{"compound": "WMo₃S₅Se₃", "space_group": "P3m1", "system": "-1.6% isotropic strain within the (0001) plane", "method": "GFN1-xTB (tight binding)", "remark": "doubtful: it relaxed to a cell whose proportions differ from the given one's by over 8%", "E(ε) − E(0) [meV/atom]": 5.641, "mean in-plane stress (negative in compression) [GPa]": -3.150}
{"compound": "MoAg", "space_group": "R-3m", "method": "PET-OMat-S (machine-learned potential)", "energy difference ΔE with respect to the P21/m phase [meV/atom]": 132.4}
{"compound": "MnCdTe₂", "space_group": "P3m1", "method": "GGA-PBE", "remark": "not the ground state", "E_f [eV atom⁻¹]": -0.3}
{"compound": "AuTh₂", "space_group": "I4/mcm", "method": "r²SCAN", "a-axis lattice constant [angstrom]": 7.470, "unit-cell parameter c [angstrom]": 6.015, "crystal density [g/cc]": 13.08, "avg. NN distance rNN [angstrom]": 3.131, "lab value": "a = 7.42, c = 5.95 Å"}
{"compound": "BiCuF₄", "space_group": "R3̄m", "method": "GGA-PBE", "electron effective mass [m0]": 0.92}
{"compound": "AlSb", "space_group": "R3̄m", "system": "at p = 4 GPa", "method": "LDA", "electronic density of states near the Fermi level (within about 0.2 eV) [states/eV per atom]": 0.500, "average band velocity magnitude at EF [10⁵ m/s]": 14.04}
{"compound": "Al₂GaYN₄", "space_group": "C2/m", "system": "-0.5% [100] uniaxial strain", "method": "LDA", "average volume per atom [Å³/atom]": 10}
{"compound": "MgZnO2", "space_group": "Pm", "method": "r²SCAN", "average volume per atom [Å³/atom]": 12}